Simulation summary

formula & space group & system & theory & remark & result & lab value \\
\hline
IrCu & I4₁/amd & - & PBEsol & - & second-order elastic constant C13 229.6 GPa; second-order elastic constant C33 396.2 GPa; second-order elastic constant C44 136.8 GPa; intraband plasma frequency ω_p (isotropic average) 4.745 eV; basal-plane Drude plasma energy ħω_p 4.993 eV; Drude plasma frequency for light polarized along c 4.206 eV & - \\
PdTe2 & P-3m1 & -2.25% uniaxial strain along [0001] & r2SCAN & - & wavenumber of the lowest-lying optical phonon at the Brillouin zone centre (negative if imaginary) 73.23 1/cm & - \\
Ga₂ZnGeN₄ & I-4 & - & B1WC & - & theoretical direct band gap 2.775 eV & Ga2ZnGeN4 (alloy, P63mc): band gap = 3.02 eV \\
CrSbF₆ & R-3 & +1.5% shear, axes [1-100] and [0001] & HSE06 & - & wavenumber of the lowest-lying optical phonon at the Brillouin zone centre (negative if imaginary) 53.38 1/cm & - \\
cotunnite hafnium oxide & Pnma & -3% [010] uniaxial strain & r2SCAN & - & static relative permittivity 25.2 & unstrained HfO2 (phase not stated): static permittivity = 25 (298 K) \\
CaCd₂ZnO₄ & Imma & - & evGW0@r²SCAN & - & theoretical E_g 1.86 eV & - \\
KRhSe2 & R3m & -1.5% biaxial strain in the (0001) plane & HSE06 & - & wavenumber of the lowest-lying optical phonon at the Brillouin zone centre (negative if imaginary) 98.54 1/cm & - \\
Cs₂LiInCl₆ & P-3m1 & +1.5% [1-100] uniaxial strain & HSE06 & - & wavenumber of the lowest-lying optical phonon at the Brillouin zone centre (negative if imaginary) 28.89 1/cm & - \\
ScHf4Ti & Amm2 & -2.4% biaxial strain in the (100) plane & r2SCAN & without LO-TO splitting & highest phonon wavenumber at q = 0 (without LO–TO splitting) 243 1/cm & - \\
Sc2InGa3N6 & Pm & - & PBEsol & - & effective mass of electrons 0.22 m0 & - \\
AgGaSe₂O₈ & C2/m & (001)-plane biaxial strain: -2% & r²SCAN+D3(BJ)-ATM & - & mean atomic volume 12.7 Å³ per atom & - \\
Pt₃Zn & P-6m2 & - & r2SCAN & - & room-temperature resistivity 9.6 μΩ cm & - \\
TiTaNbC3 & P4mm & on the lattice of VTaNbC3 & PBEsol & - & DOS near E_F (about ±0.4 eV) 0.302 states/eV per atom & - \\
3R-tungsten disulfide & R3m & +1.2% [1-100] uniaxial strain & HSE06+D3(BJ) & - & theoretical E_g 1.55 eV & unstrained WS2 (3R, R3m): optical gap = 2.07 eV \\
AgTi4SnC2 & P-6m2 & - & PBEsol & - & second-order elastic constant C33 265.8 GPa; second-order elastic constant C44 54.95 GPa; ν (Hill average) 0.275; longitudinal wave velocity of the polycrystalline aggregate 6.147 km/s; polycrystalline transverse sound velocity 3.427 km/s; θ_D from elastic constants 469.7 K & - \\
KNa2AsS4 & I-42m & - & r2SCAN & - & effective mass of electrons 0.76 m0 & - \\
PtSeSO₈ & Cm & (010)-plane biaxial strain: -0.8% & rVV10 & - & strain energy 0.275 meV/atom; mean biaxial stress (tension positive) -0.399 GPa & - \\
BeS & P42/mnm & - & r²SCAN+D3(BJ)-ATM & - & theoretical E_g 3.69 eV & BeS (F-43m): band gap = 5.5 eV \\
Cu2YGaSe4 & I-42m & - & PBEsol & - & second-order elastic constant C44 4.78 GPa & - \\
Au₂CaSiTe₄ & I-42m & - & r2SCAN & - & density 6.249 g/cm3; average nearest-neighbor distance 2.658 Å; a-axis lattice constant 6.713 Å; lattice parameter c 11.47 Å; average Ca-site bond length (4 nearest neighbors) 3.095 Å & - \\
Ta2WTiC4 & Amm2 & - & r2SCAN & - & E_form -0.27 eV/atom & - \\
KInW₂O₈ (potassium indium tungstate) & P-3m1 & - & GW (G₀W₀@r²SCAN) & - & theoretical E_g 6.92 eV & - \\
Si2CGe & Pmm2 & -1.5% uniaxial strain along [010] & vdW-DF & - & mean atomic volume 16.5 Å³ per atom & - \\
Mg₂PH & R-3m & - & PBEsol & - & B_0 47 GPa & - \\